DFT results

zinc metasilicate [C2/m]
functional: DFT (PBEsol)
remark: without LO-TO splitting
highest zone-center phonon frequency: 903 cm-1

Hg₃SSeTe [Imm2]
functional: Stillinger-Weber (force field)
remark: without LO-TO splitting
highest zone-center phonon frequency: 333 cm-1

spinel MgV2O4 [Fd-3m], +0.8% uniaxial strain along [001]
functional: DFT (PBEsol)
remark: not the ground state; without LO-TO splitting
highest zone-center phonon frequency: 672 cm-1

AgSrO₂ [C2/m], +2.4% uniaxial strain along [001], other dimensions held
functional: r2SCAN+D3(BJ)
remark: without LO-TO splitting
highest zone-center phonon frequency: 510 cm-1

InBa₂PO₆ [Fm-3m], +1.5% biaxial strain in the (001) plane
functional: DFT (PBEsol)
remark: without LO-TO splitting
highest zone-center phonon frequency: 722 cm-1

Al₃GaAsSb₃ [Amm2], at 1 GPa
functional: DFT (r2SCAN)
remark: without LO-TO splitting
highest zone-center phonon frequency: 359 cm-1

TeS2 [R-3m]
functional: rVV10
remark: without LO-TO splitting
highest zone-center phonon frequency: 271 cm-1

ScCu4Ga [Cmmm]
functional: DFT (PBEsol)
remark: without LO-TO splitting
highest zone-center phonon frequency: 323 cm-1

NiPt₂Fe [P4/mmm], -0.5% biaxial strain in the (001) plane
functional: HSE03
remark: without LO-TO splitting
highest zone-center phonon frequency: 234 cm-1

Zn₄HgSe₂Te₃ [R3m]
functional: DFT (PBEsol)
remark: without LO-TO splitting
highest zone-center phonon frequency: 227 cm-1

gallium(III) nitride, +2% biaxial strain in the (10-10) plane
functional: WC
remark: without LO-TO splitting
highest zone-center phonon frequency: 648 cm-1
expt.: unstrained GaN (P63mc): highest zone-centre phonon 692 cm⁻¹ (300 K, inelastic x-ray scattering)

K2NaZnF6 [I4/m]
functional: DFT (r2SCAN)
remark: doubtful; without LO-TO splitting
highest zone-center phonon frequency: 487 cm-1

TeBr₃ [Cm], at 1.5 GPa
functional: optB88-vdW
remark: without LO-TO splitting
highest zone-center phonon frequency: 213 cm-1

PtPdRb₄H₄ [Cmmm]
functional: DFT (PBEsol)
remark: without LO-TO splitting
highest zone-center phonon frequency: 1965 cm-1

LaBiSc2O6 [R3], on the lattice of LaBiAl2O6
functional: DFT (PBEsol)
remark: without LO-TO splitting
highest zone-center phonon frequency: 886 cm-1

Zr₂Hf₃Sc [P-62m]
functional: DFT (PBEsol)
remark: without LO-TO splitting
highest zone-center phonon frequency: 219 cm-1

strontium hafnium selenide [P-1]
functional: hybrid DFT (HSE06)
remark: without LO-TO splitting
highest zone-center phonon frequency: 225 cm-1

NbMg₄O₅ [I4/m]
functional: hybrid DFT (HSE06)
remark: without LO-TO splitting
highest zone-center phonon frequency: 545 cm-1

CoSrSi [P4/nmm]
functional: DFT (PBEsol)
remark: without LO-TO splitting
highest zone-center phonon frequency: 399 cm-1

Sn₅C₄Ge [I-4m2]
functional: PET-MAD-S 1.6 (machine-learned potential)
remark: without LO-TO splitting
highest zone-center phonon frequency: 609 cm-1

B₅PAsSb₃ [R3m]
functional: hybrid DFT (HSE06)
remark: without LO-TO splitting
highest zone-center phonon frequency: 772 cm-1

LaAuGa6 [P4/mmm], -1% biaxial strain in the (100) plane
functional: DFT (r2SCAN)
remark: without LO-TO splitting
highest zone-center phonon frequency: 255 cm-1

Ga₃Rh₂Ba [P6/mmm]
functional: SevenNet-0 (machine-learned potential)
remark: without LO-TO splitting
highest zone-center phonon frequency: 209 cm-1

Sn₅S₃Se₂ [R-3m], on the lattice of Pb5S3Se2
functional: DFT (r2SCAN)
remark: without LO-TO splitting
highest zone-center phonon frequency: 203 cm-1